| Crystal | Symmetry | System | Theory | Remark | Result | expt. |
|---|---|---|---|---|---|---|
| ZnTe | R3m, no. 160 | Cl_{Te} center, 25% Cl doping, +2% biaxial strain in the (111) plane | optB88-vdW | doubtful | net spin moment of the cell 0.001 μB; largest spin moment on one atom 0.000 μB | - |
| Ga4Al2P3As3 | Cm | - | PBE | - | hole mass (harmonic mean over directions) 0.221 m_e | - |
| TaSn₂S₃Se₃ | Cm, no. 8 | 2D slab, layer count 1 | optB86b-vdW | - | density of states within about 0.2 eV of the Fermi level 0.198 states/eV per atom | - |
| WMoS₂Se₂ | Pm, no. 6 | 2D slab, 2 monolayers | r2SCAN+D3(BJ) | - | cleavage energy 0.5 J/m² | - |
| ordered Mg₀.₅Zn₀.₅O | R3m, no. 160 | neutral Mg_{Zn} center, supercell size: 28 atoms, reference: pure elements | optB88-vdW | doubtful: it includes the strain energy of another functional's geometry | formation energy -2.6 eV | - |
| Cd₂HfTiO₆ | R3, no. 146 | - | PBEsol | - | longitudinal speed of sound in a polycrystal 6.038 km/s; transverse speed of sound in a polycrystal 3.134 km/s; elastic Debye temperature 457.7 K | - |
| WMoTe4 | P21/m | neutral O interstitial, 24-atom cell | PBEsol | - | density of states within about 0.4 eV of the Fermi level 0.414 states/eV per atom | - |
| Y₄In₃Cu | Im3̄m, no. 229 | - | PBEsol | - | density of states within about 0.4 eV of the Fermi level 0.730 states/eV per atom; shear modulus (Hill average) 31.71 GPa; Young's modulus (Hill average) 82.34 GPa; energy of mixing from YCu and YIn in the Pm-3m structure 38.96 meV/atom; Poisson's ratio (Hill average) 0.298; longitudinal speed of sound in a polycrystal 4.126 km/s | - |
| gray tin (Sn) | - | (111)-oriented surface, slab thickness 3.8 Å, H-passivated | PBEsol | - | ionization potential 4.9 eV | - |
| Cd4Hg2S5Se | Cm | Cl substituting for S (site 1 of 5), 1 in 15 | PBEsol | - | substitution energy 0.2 eV | - |
| bcc Fe(110) | Im3̄m, no. 229 | 13.8 Å thin film | PBE | - | net magnetic moment 2.3 μB per atom | - |
| MnP-type PdSi(001) | - | 15.4 Å thin film | PBEsol | - | work function 4.7 eV | - |
| HfZr3O8 | Pmm2 | Sc substituting for Zr (site 2 of 2), 1 in 6 | PBEsol | doubtful | net spin moment of the cell 0.188 μB; largest spin moment on one atom 0.018 μB | - |
| Nb2S3Se | P3m1 | Br substituting for Se, 1 in 4 | r2SCAN+rVV10 | - | density of states within about 0.4 eV of the Fermi level 0.564 states/eV per atom | - |
| NaFeAs | P4/nmm, no. 129 | - | PBEsol | - | density of states within about 0.4 eV of the Fermi level 0.579 states/eV per atom | - |
| marcasite-type RuAs₂ | - | Mn_{Ru} center, 1/8 substitution | PBEsol | - | largest spin moment on one atom 1.203 μB | - |
| ordered Ga₀.₇₅Al₀.₂₅N | Cmm2, no. 35 | neutral v_{Al} center, 32-atom simulation cell, +1% equibiaxial strain parallel to (110) | LDA | - | mean outward shift of the defect site's first shell of neighbours 0.239 Å; largest shift of a host atom 0.256 Å | - |
| WMoSe4 | Pmma | - | r2SCAN+D3(BJ) | - | lattice constant a 13.04 Å; lattice constant b 3.302 Å; lattice constant c 5.719 Å; density 8.036 g/cm³; mean distance to the nearest neighbour 2.526 Å; mean distance from Mo to its 6 nearest neighbours 2.529 Å | - |
| HfSiO₄ | I4₁/amd, no. 141 | - | SevenNet-l3i5 (machine-learned potential) | - | volume 11 Å³ per atom | volume = 10.73 Å³/atom (diffraction) |
| Cd2AsPSe6 | - | sheet | r2SCAN | doubtful | ionization potential 6.1 eV | - |
| YSc2In2N5 | R3m | Ti substituting for Y, 1 in 4 | r2SCAN+D3(BJ) | - | substitution energy 0.9 eV | - |
| AlSb(110) | - | 13.1 Å thin film | HSE06 | - | ionization potential 5.3 eV | ionisation energy = 5.22 eV (single crystal, (110) face, 2e+17 carriers per cm³, 300 K, p-type, photoemission threshold) |
| Cd₂SnO₄(010) | Pbam, no. 55 | 5.0 Å thin film | PBE | - | surface energy 1.0 J/m² | - |
| TiN | I4/mmm, no. 139 | Mo_{Ti} center, +2.25% (001) epitaxial strain, dopant fraction 1/16 | PET-OMat-S (machine-learned potential) | - | substitution energy 3.0 eV | - |